{"formula": "In6Al2Sb3As5", "sg": "R3m", "case": "at 2 GPa", "xc": "DFT (PBEsol)", "average volume per atom [Å³ per atom]": 28.2}
{"formula": "MgC2", "sg": "P4_2/mnm", "case": "+0.8% biaxial strain in the (001) plane", "xc": "DFT (PBEsol)", "average volume per atom [Å³ per atom]": 12.7}
{"formula": "Ge2HgS2Te", "sg": "P-3m1", "case": "at 4.5 GPa", "xc": "PET-MAD-S 1.6 (machine-learned potential)", "average volume per atom [Å³ per atom]": 21.0}
{"formula": "Ca4PbBi2O2", "sg": "Pmm2", "xc": "DFT (r2SCAN)", "average volume per atom [Å³ per atom]": 25.1}
{"formula": "Ba2IrO6", "sg": "Fm-3m", "xc": "MS-PBEl", "average volume per atom [Å³ per atom]": 15.7}
{"formula": "SrLaCu2Ge12", "sg": "I4/mmm", "xc": "DFT (PBEsol)", "average volume per atom [Å³ per atom]": 20.0}
{"formula": "Nb4W2Mo3", "sg": "P-3m1", "xc": "DFT (PBEsol)", "average volume per atom [Å³ per atom]": 16.3}
{"formula": "NbSe2", "sg": "P4_2/mnm", "xc": "DFT (PBEsol)", "average volume per atom [Å³ per atom]": 22.7, "experimental value": "NbSe2 (P-6m2): volume 22.24 Å³/atom (diffraction)"}